Simulation summary

ScIrSn (space group P-62m) by DFT-PBEsol -> formation enthalpy -0.83 eV/atom
Sc3CoGa3Sn2 (space group P-62m) by DFT-PBEsol -> formation enthalpy -0.60 eV/atom
NbO2 (space group P-1) by optB88-vdW (remark: doubtful: it includes the strain energy of another functional's geometry) -> formation enthalpy -2.77 eV/atom; vs lab value: NbO2 (I41/a): formation enthalpy = -799 kJ/mol (298 K)
Ga7Te10 (space group R32) by r2SCAN+SOC (remark: doubtful: it includes the strain energy of another functional's geometry) -> formation enthalpy -0.40 eV/atom; vs lab value: formation enthalpy = -958 kJ/mol (relying on a tabulated enthalpy of Ga₂Te₃, at 298 K, by the electromotive force method)
Ga2NP (space group Cm) by r2SCAN+rVV10 -> formation enthalpy -0.35 eV/atom
AuCu2Zn (space group I-4m2) by OFR2 (remark: doubtful: it includes the strain energy of another functional's geometry) -> formation enthalpy -0.11 eV/atom
Li2AcBS4 (space group I-42m) by DFT-PBEsol -> formation enthalpy -1.39 eV/atom
La2YLuO6 (space group R3) by MACE-MPA-0 (machine-learned potential) -> formation enthalpy -3.64 eV/atom
A15 Nb3Ge by hybrid DFT (HSE06) -> formation enthalpy -0.38 eV/atom
In3Ga3PAs5 (space group Cm) by DFT (r2SCAN) -> formation enthalpy -0.39 eV/atom
stannite Cu2HgSnSe4 (space group I-42m) by MACE-MPA-0 (machine-learned potential) -> formation enthalpy -0.29 eV/atom
Hf3Zr3MnSn2 (space group P-62m) by r2SCAN+rVV10 -> formation enthalpy -0.38 eV/atom